Simulation summary

cubic Ba<sub>2</sub>YNbO<sub>6</sub> (Fm-3m, cubic) / DFT (PBEsol) (remark: without LO-TO splitting) / highest-frequency Γ mode without LO–TO splitting 805 cm^-1 [measured: highest zone-centre phonon 806 cm⁻¹ (powder, Raman)]
monoclinic CaSc<sub>2</sub>SiO<sub>6</sub> (Cc, monoclinic) / rigid-ion Morse (force field) (remark: without LO-TO splitting) / highest-frequency Γ mode without LO–TO splitting 901 cm^-1
Ca2PdAu3Al2 (P3m1) / DFT (PBEsol) (remark: without LO-TO splitting) / highest-frequency Γ mode without LO–TO splitting 270 cm^-1
tetragonal K<sub>3</sub>Mg<sub>2</sub>F<sub>7</sub> (I4/mmm, tetragonal) / PET-MAD-S 1.6 (machine-learned potential) (remark: without LO-TO splitting) / highest-frequency Γ mode without LO–TO splitting 493 cm^-1
W2Ru5Ni (Amm2) / PET-OMat-S (machine-learned potential) (remark: without LO-TO splitting) / highest-frequency Γ mode without LO–TO splitting 257 cm^-1
rhombohedral MgZn<sub>4</sub>S<sub>3</sub>Se<sub>2</sub> (R3m, rhombohedral) / DFT (PBEsol) (remark: without LO-TO splitting) / highest-frequency Γ mode without LO–TO splitting 378 cm^-1
monoclinic TaNbW<sub>2</sub>Si<sub>4</sub>C<sub>8</sub> (Cm, monoclinic) / PET-OMAD-S (machine-learned potential) (remark: without LO-TO splitting) / highest-frequency Γ mode without LO–TO splitting 778 cm^-1
rhombohedral Ni<sub>2</sub>AuIn<sub>4</sub> (R-3m, rhombohedral) / SevenNet-l3i5 (machine-learned potential) (remark: without LO-TO splitting) / highest-frequency Γ mode without LO–TO splitting 169 cm^-1